Simulation summary

- orthorhombic ordered ZnS₀.₄Se₀.₆ (Imm2), +2.4% uniaxial strain along [010], other dimensions held: r2SCAN εs 9.5
- rhombohedral ordered Ba₀.₈Sr₀.₂Te (R-3m): r2SCAN frequency of the lowest Γ-point optical mode (negative values denote imaginary frequencies) 35.43 cm-1, lattice thermal conductivity (κxx + κyy + κzz)/3 at 300 K 5.301 W/m-K, lattice thermal conductivity perpendicular to the c axis at 300 K 5.366 W/m-K, lattice thermal conductivity in the c direction at 300 K 5.171 W/m-K, average lattice thermal conductivity of the isotopically pure crystal at 300 K 5.441 W/m-K
- tetragonal intermetallic NiAu₃ (P4/mmm), -4.5% biaxial strain in the (001) plane: r2SCAN (remark: doubtful) elastic strain energy 13.57 meV/atom
- VCrIr3Ni3 (P-6m2): LAK (remark: doubtful) magnetization M 0.49 μB/atom
- rhombohedral Na₂LiAu₃C₆ (sodium lithium gold carbide) (R32): PBEsol effective mass of electrons 0.29 m_0
- rhombohedral CsIO₃ (R3m): PBEsol (remark: doubtful: two programs disagree under PBEsol) theoretical min. direct gap 2.719 eV [measured: band gap 4.2 eV (powder)]
- TiNbMoAl (P4mm): PBEsol mean atomic volume 16.1 A^3/atom
- orthorhombic Ti₂MoSi (titanium molybdenum silicide) (Ama2): r2SCAN+SOC mean atomic volume 15.0 A^3/atom
- tetragonal intermetallic MgTi₂Cr (P4/mmm): HISS DOS near EF (about ±0.2 eV) 0.212 states/eV per atom, mean Fermi speed 2.290 10⁵ m/s, elastic tensor component C11 259.4 GPa, elastic tensor component C12 36.22 GPa, elastic tensor component C13 62.65 GPa, elastic tensor component C33 121.1 GPa
- monoclinic InGaAl₂Sb₃As (Cm): HSE06 mean atomic volume 23.3 A^3/atom
- monoclinic Cu₂SnO₂ (copper tin oxide) (C2/c): r2SCAN (remark: doubtful) lattice thermal conductivity (κxx + κyy + κzz)/3 at 300 K 2.581 W/m-K, average lattice thermal conductivity of the isotopically pure crystal at 300 K 2.600 W/m-K
- MgAl2Se4 (P-42m): rev-vdW-DF2 ΔHf -1.00 eV/atom
- rhombohedral MgTe (magnesium telluride) (R-3m), -0.5% biaxial strain in the (0001) plane: MACE-MPA-0+D3(BJ) (machine-learned potential) elastic strain energy 0.403 meV/atom, average in-plane stress (tensile positive) -0.408 GPa
- tetragonal intermetallic CaAu₂In₂ (I4/mmm): r2SCAN c-axis resistivity–mean free path product 12.04 10⁻¹⁶ Ω m²
- trigonal GeSi₆C (P3m1), +1% biaxial strain in the (0001) plane: GFN1-xTB (tight binding) mean atomic volume 19.8 A^3/atom
- rhombohedral ordered In₀.₂Al₀.₈P (R3m), +1% biaxial strain in the (0001) plane: HSE06 theoretical min. direct gap 2.740 eV
- rhombohedral Y₂SbSe (R-3m): LDA bulk modulus B0 80 GPa
- monoclinic CsKLi₂ZrSe₄ (P2), -1% uniaxial strain along [100]: LDA theoretical band gap Eg 2.35 eV
- cubic intermetallic TiCrNiAl (F-43m), +2.4% uniaxial strain along [001], other dimensions held: r2SCAN (remark: doubtful: the gap is so narrow that the bands may be crossed or inverted) theoretical band gap Eg 0.04 eV
- orthorhombic Ca₃ZnO₄ (calcium zinc oxide) (Cmmm), -1.6% uniaxial strain along [001]: r2SCAN frequency of the lowest Γ-point optical mode (negative values denote imaginary frequencies) -66.40 cm-1, ε∞ (isotropic average) 3.863, n_avg (long-wavelength limit, mean over directions) 1.965
- cubic intermetallic Rh₃Ir (Pm-3m), +3% uniaxial strain along [001], other dimensions held: PBEsol (remark: without LO-TO splitting) top zone-centre optical mode 218 cm-1
- hexagonal Ca₄N₂ClI (P-6m2), -3% uniaxial strain along [11-20], other dimensions held: PET-OMat-S (machine-learned potential) frequency of the lowest Γ-point optical mode (negative values denote imaginary frequencies) 61.65 cm-1
- cubic intermetallic Fe₇Ga (Fm-3m): r2SCAN+rVV10 ΔHf 0.00 eV/atom
- orthorhombic ordered Mg₀.₈Zn₀.₂O (Immm): WC frequency of the lowest Γ-point optical mode (negative values denote imaginary frequencies) 133.2 cm-1
- trigonal ZnSc₂GeO₆ (P-3m1): r2SCAN+D3(BJ)-ATM ΔHf -2.41 eV/atom
- tetragonal intermetallic TaRhAu₂ (P4/mmm), on the lattice of TaRhNi2: r2SCAN mean nearest-neighbour distance 2.611 Å, mean distance between the gold site and the 12 closest atoms 2.631 Å
- CaTlSbBr2Cl4 (C2): PBEsol bulk modulus B0 16 GPa
- cubic Ti₃Si (titanium silicide) (Pm-3m): PBEsol ΔHf -0.48 eV/atom
- orthorhombic CaYAuTe₃ (calcium yttrium gold telluride) (Cmcm): r2SCAN (remark: doubtful) ε∞ (isotropic average) 9.574, n_avg (long-wavelength limit, mean over directions) 3.094
- rhombohedral InGa₂B₂As₅ (R3m): PET-OMAD-S (machine-learned potential) bulk modulus B0 76 GPa
- tetragonal intermetallic LaTi₂Ga₂ (I4/mmm), on the lattice of LaSc2Ga2: PBEsol magnetization M 0.36 μB/atom
- monoclinic MgSnN₂ (magnesium tin nitride) (Cm), on the lattice of MgGeN2: r2SCAN0 theoretical band gap Eg 3.30 eV [measured: unstrained MgSnN2 (alloy, Fm-3m): band gap 2.3 eV]